According to PBE, α′-CoFe (remark: doubtful: it includes the strain energy of another functional's geometry) has a formation energy per atom of 0.0 eV/atom.
According to MACE-MPA-0 (machine-learned potential), LiIn in Fd-3m has a formation energy per atom of -0.3 eV/atom.
According to PBE, Sc4In3N7 in R3m has a formation energy per atom of -0.9 eV/atom.
At the PET-MAD-S 1.6 (machine-learned potential) level, In2PAs in I-42d shows a formation energy per atom of -0.4 eV/atom.
According to r2SCAN, Bi2InGaO6 in P-6m2 (remark: doubtful: it includes the strain energy of another functional's geometry) has a formation energy per atom of -1.6 eV/atom.
At the PBE level, MnP-type IrSi (remark: doubtful: it includes the strain energy of another functional's geometry) shows a formation energy per atom of -0.7 eV/atom. When it is measured, the formation enthalpy is -0.69383 eV/atom.
According to r2SCAN, GaScBN3 in P3m1 has a formation energy per atom of -0.7 eV/atom.
According to PBEsol, Cr3SnP in P-42_1m (remark: doubtful) has a formation energy per atom of 0.1 eV/atom.
According to PET-OMAD-S (machine-learned potential), Hf2CSi in Pmc21 has a formation energy per atom of -0.5 eV/atom.
According to PET-MAD-S 1.6 (machine-learned potential), SiC in P6_3mc (initial space group P63mc, form 1) has a formation energy per atom of -0.3 eV/atom. Experimentally, SiC (β, F-43m) has a formation enthalpy of -0.337 eV/atom (298.15 K).
According to PBE, antiperovskite Sc3AlC has a formation energy per atom of -0.6 eV/atom.
At the PBEsol level, SrPbO3 in P3m1 shows a formation energy per atom of -1.7 eV/atom. Experiment gives SrPbO3 (Pnma) a formation enthalpy of -949.4 kJ/mol (powder, 298.15 K, isoperibol solution calorimetry in 6M HCl).